First-principles data

| Crystal | Symmetry | System | Functional | Remark | Result | expt. |
|---|---|---|---|---|---|---|
| PbSi3C2Ge2 | Cm | - | DFT (PBEsol) | - | density of states within about 0.2 eV of the Fermi level 0.255 states/eV per atom | - |
| NbTa2ReTe8 | P3m1, no. 156 | - | rev-vdW-DF2 | - | density 8.691 g/cm³; mean distance to the nearest neighbour 2.778 Å; lattice constant a 3.666 Å; mean distance from the Te site to its 3 nearest neighbours 2.778 Å | - |
| TaGeSi | Cm, no. 8 | with the lattice vectors of WGeSi | DFT-LDA | - | density of states within about 0.2 eV of the Fermi level 0.245 states/eV per atom | - |
| Cd2SSe | P3m1, no. 156 | - | DFT (PBEsol) | - | mean electron effective mass 0.08 electron masses | - |
| InGaAl2O6 | R3, no. 146 | -3% equibiaxial strain in (10-10) | PBE+D3(BJ) | doubtful | hole mass (harmonic mean over directions) 1.731 m_e | - |
| Zn4Sn2SiGeN8 | P1 | -1% biaxial strain in the (001) plane | r2SCAN meta-GGA | - | hole mass (harmonic mean over directions) 0.510 m_e | - |
| HgBr | I4/mmm, no. 139 | uniaxial ε_[100] = +1.6%, ε_⊥ = 0 | r2SCAN+D3(BJ) | - | mean distance to the nearest neighbour 2.584 Å; shortest distance from Hg to its first shell of neighbours 2.584 Å; longest distance from Hg to its first shell of neighbours 2.593 Å | - |
| RbBaI3 | Pnma | on the lattice of RbPbI3 | DFT (PBE) | doubtful | hole mass (harmonic mean over directions) 1.225 m_e | - |
| beta-NbNO | - | - | SevenNet-l3i5+D3(BJ) (machine-learned potential) | - | volume 11 Å³ per atom | volume = 10.65 Å³/atom (diffraction) |
| ZrSnP2Cl2 | - | 2D sheet | DFT-LDA | doubtful | work function 5.5 eV | - |
| In2SbBi | P4mm, no. 99 | at a pressure of 3 GPa | PBE+D3(BJ) | - | change in volume -6.155 % | - |
| InS | - | 2D sheet, with the lattice vectors of InSe | PBE0@PBE | - | electron affinity 4.3 eV | - |
| Mg2MnFeO6 | P4/mmm, no. 123 | - | DFT-LDA | - | density of states within about 0.2 eV of the Fermi level 0.392 states/eV per atom; spin polarisation near the Fermi level 16.48 %; largest spin moment on one atom 2.427 μB | - |
| InGa2Al3N6 | P3m1 | - | HSE06@PBE | - | calculated band gap 2.3 eV | - |
| ScBi2FeO6 | R3, no. 146 | +1% equibiaxial strain in (0001) | mBJ | - | largest spin moment on one atom 4.117 μB | - |
| PbHgSe2 | - | 2D sheet, both in-plane lattice constants changed by +1.5% | r2SCAN meta-GGA | without LO-TO splitting | highest zone-center phonon frequency 155 cm⁻¹ | - |
| TiReSe4 | P-6m2 | - | PBE+D3(BJ) | - | volume 20 Å³ per atom | - |
| Pt3Zn5 | Pmm2, no. 25 | +0.75% equibiaxial strain in (001) | MACE-MPA-0 (machine-learned potential) | - | energy relative to the unstrained cell 0.889 meV/atom; mean in-plane stress, positive in tension 1.278 GPa | - |
| TiTaWMo | Cmm2 | - | EAM (force field) | - | volume 17 Å³ per atom | - |
| HfSnTe4 | P-4m2, no. 115 | - | LAK | doubtful: it includes the strain energy of another functional's geometry | formation energy -0.1 eV per atom | - |
| Hg2Mg5S6Te | R3m, no. 160 | - | DFT (PBEsol) | - | density 4.044 g/cm³; mean distance to the nearest neighbour 2.488 Å; lattice constant a 4.119 Å; lattice constant c 70.66 Å; mean distance from the Mg site to its 4 nearest neighbours 2.522 Å | - |
| cubic Laves phase LaIr2 | - | uniaxially strained by -1.2% along [110] | DFT (PBEsol) | - | calculated band gap 0.0 eV | unstrained LaIr2 (Fd-3m): band gap = 0 eV (a metal, no gap) |
| δ-WN | P-6m2, no. 187 | - | DFT-LDA | - | volume 10 Å³ per atom | volume = 10.23 Å³/atom (diffraction) |
| Ti3SiSe8 | C2/m, no. 12 | -0.8% equibiaxial strain in (100) | DFT (PBEsol) | - | longest distance from Ti to its first shell of neighbours 2.563 Å; strain normal to the (100) plane 0.754 % | - |
| In5Al2GaSe8 | C2 | - | r2SCAN meta-GGA | - | volume 27 Å³ per atom | - |
| SbI3 | P63, no. 173 | uniaxially strained by -3.6% along [11-20] | r2SCAN+D3(BJ) | - | lattice constant c 7.269 Å; density 4.880 g/cm³; mean distance to the nearest neighbour 2.802 Å; shortest distance from I to its first shell of neighbours 2.798 Å; longest distance from I to its first shell of neighbours 3.453 Å; mean transverse strain 0.992 % | unstrained SbI3 (hexagonal, R-3): density = 4.917 g/cm³ (290 K) |
| In3P2As | P3m1, no. 156 | - | DFT-LDA | - | volume 25 Å³ per atom | - |
| Al3P2As | Imm2, no. 44 | uniaxially strained by -1.5% along [001] | DFT (PBEsol) | - | calculated band gap 1.3 eV | - |
| SnCdSSe | - | 2D sheet, both in-plane lattice constants changed by +1.6% | DFT (PBEsol) | - | lowest optical phonon at the zone centre (negative if imaginary) 62.46 cm⁻¹ | - |
| Ba2TaRuO6 | P4/mmm, no. 123 | - | DFT-LDA | doubtful: it includes the strain energy of another functional's geometry | formation energy -2.8 eV per atom | - |
| CuAu-ordered InGaP2 | P-4m2, no. 115 | - | DFT (PBE) | - | lowest optical phonon at the zone centre (negative if imaginary) 80.57 cm⁻¹ | - |
| Lu4AlNbO10 | Cc, no. 9 | - | MACE-MPA-0 (machine-learned potential) | - | bulk modulus 89 GPa | - |